Simulation summary

crystal  space group  case  method  remark  result  measured
GdY6ScSi8O28  P1  -  r2SCAN  -  atomic volume 13 Å³/atom  -
Hf<sub>2</sub>TiS<sub>6</sub>  P-3m1, no. 164  -  HSE06  -  computed band-gap energy 1.3 eV  -
Li<sub>6</sub>Gd<sub>2</sub>UN<sub>6</sub>  P-31m, no. 162  -  r2SCAN  the magnetic order is undecided  largest atom-resolved magnetic moment 6.89 Bohr magnetons; saturation magnetization 0.00 T; energetic preference for ferromagnetism over the lowest-lying alternative ordering 0.0 meV per magnetic atom  -
La<sub>16</sub>CuNi<sub>7</sub>O<sub>32</sub> (1-10) surface  P-1, no. 2  on: anion  r2SCAN+U  -  E<sub>ads</sub>(H) on an anion -1.14 eV  -
2H-tungsten sulfoselenide  -  -  r2SCAN+rVV10  -  rigidity modulus 41 GPa; Young's modulus E 100 GPa  -
Pb18PtZr5Ti12O54  Pm  -  r2SCAN  -  ρ<sub>calc</sub> 8.01 g/cm³; E<sub>hull</sub> (compound itself excluded from the hull) 25 meV atom⁻¹; cohesive energy of the solid 5.74 eV atom⁻¹  -
ordered OsSn<sub>0.5</sub>Si<sub>1.5</sub> (101) surface  C222<sub>1</sub>, no. 20  -  r2SCAN  -  E<sub>vac</sub> − E<sub>F</sub> 4.7 eV  -
Sc<sub>2</sub>CuAl<sub>3</sub>  R-3m, no. 166  -  r2SCAN  -  rigidity modulus 71 GPa; Young's modulus E 172 GPa  -
AgCu<sub>2</sub>AsSe<sub>4</sub>  I-42m, no. 121  -  r2SCAN+rVV10  -  enthalpy of formation -0.1 eV atom⁻¹  -
Ta<sub>2</sub>ReAu  P4/nmm, no. 129  -  r2SCAN  -  atomic volume 17 Å³/atom  -
Sr<sub>3</sub>La<sub>2</sub>Te<sub>2</sub>O<sub>12</sub>  P2<sub>1</sub>/c, no. 14  -  r2SCAN  -  atomic volume 15 Å³/atom  -
CrSn<sub>2</sub>O<sub>4</sub>(PO<sub>4</sub>)<sub>2</sub>  P2<sub>1</sub>/c, no. 14  -  r2SCAN+rVV10  -  compression modulus 55 GPa  -
Mo2GeC  P63/mmc  neutral Ge vacancy  r2SCAN  -  vacancy-induced Δμ<sub>tot</sub> 0.00 Bohr magnetons  -
ordered Mg<sub>0.5</sub>Zn<sub>0.5</sub>As<sub>2</sub>  F222, no. 22  -  r2SCAN  -  atomic volume 23 Å³/atom  -
Nb11Pd  P4/mmm  -  r2SCAN  -  rigidity modulus 41 GPa; Young's modulus E 113 GPa  -
SRO  C2/m, no. 12  -  r2SCAN  the magnetic order is undecided  largest atom-resolved magnetic moment 0.89 Bohr magnetons; saturation magnetization 0.12 T; spin polarization ratio at the Fermi energy (absolute value) 85 %  SrRuO3 (Pnma): ordered moment 1.4 μB (for Ru, neutron powder diffraction); SrRuO3 (orthorhombic, Pnma): saturation magnetisation 0.25 T (0 K)
MoIn<sub>26</sub>SnP<sub>26</sub> (110) surface  F-43m, no. 216  -  r2SCAN  -  specific surface energy 0.6 J/m²  -
Fe<sub>4</sub>AlSi<sub>3</sub>  P4/mmm, no. 123  neutral Fe vacancy defect  r2SCAN  -  vacancy-induced Δμ<sub>tot</sub> 1.05 Bohr magnetons  -
Nd<sub>2</sub>Te<sub>3</sub>O<sub>12</sub>  P-3m1, no. 164  -  HSE06  4f levels left out  computed smallest direct gap 4.28 eV  -
Li<sub>3</sub>CaYSiN<sub>4</sub>  C2/m, no. 12  -  DD-r2SCANH with spin-orbit coupling  -  computed band-gap energy 3.3 eV  -
Ruddlesden-Popper rubidium tetrachlorocadmate (001) surface  -  -  r2SCAN+rVV10  -  specific surface energy 0.2 J/m²  -
KPb<sub>5</sub>LuO<sub>12</sub>  C2/m, no. 12  -  r2SCAN+rVV10  -  enthalpy of formation -1.5 eV atom⁻¹  -
Sr<sub>6</sub>Mg<sub>19</sub>Al<sub>4</sub>  F-43m, no. 216  -  r2SCAN  -  atomic volume 27 Å³/atom  -
Ga12SbP11  Cm  -  r2SCAN+rVV10  -  computed band-gap energy 0.9 eV  -
cubic scandium oxide  Ia-3, no. 206  F at an interstitial site  r2SCAN, against HSE06's band edges  -  donor ionization energy ΔE<sub>D</sub> from the conduction band edge 4.41 eV; acceptor level above the VBM 1.29 eV  -
BaSi<sub>2</sub>O<sub>2</sub>N<sub>2</sub>  P2<sub>1</sub>/c, no. 14  -  HSE06  -  computed smallest direct gap 5.36 eV  -
Ti<sub>20</sub>Ga<sub>7</sub>Sn<sub>8</sub>  C2/m, no. 12  -  r2SCAN  -  atomic volume 18 Å³/atom  -
Mo<sub>2</sub>NiRu  Pmmn, no. 59  -  r2SCAN  -  rigidity modulus 116 GPa; Young's modulus E 305 GPa  -
Ta2OsB2  Pmmn  (001) surface  RPBE  on (001), next to Os  activation barrier E<sub>a</sub> for dissociating gaseous N<sub>2</sub> on the surface, calculated with the RPBE functional 0.37 eV; dissociation barrier of adsorbed N<sub>2</sub> (RPBE) 1.37 eV; transition-state energy E<sub>TS</sub> for dissociative adsorption of N<sub>2</sub> with the RPBE functional 0.37 eV; dissociative chemisorption energy of N<sub>2</sub> with fragments on neighbouring sites at the RPBE level -0.62 eV  -
GdYSiO<sub>5</sub>  P2<sub>1</sub>/c, no. 14  -  HSE06  -  computed smallest direct gap 6.64 eV; ρ<sub>calc</sub> 5.78 g/cm³; E<sub>hull</sub> (compound itself excluded from the hull) 15 meV atom⁻¹  -
Cs<sub>6</sub>AlSb<sub>3</sub>  P2<sub>1</sub>/m, no. 11  -  r2SCAN+rVV10  -  rigidity modulus 9 GPa; Young's modulus E 23 GPa  -
ThOs<sub>2</sub>P<sub>2</sub>  Pnma, no. 62  -  r2SCAN  -  rigidity modulus 128 GPa; Young's modulus E 322 GPa  -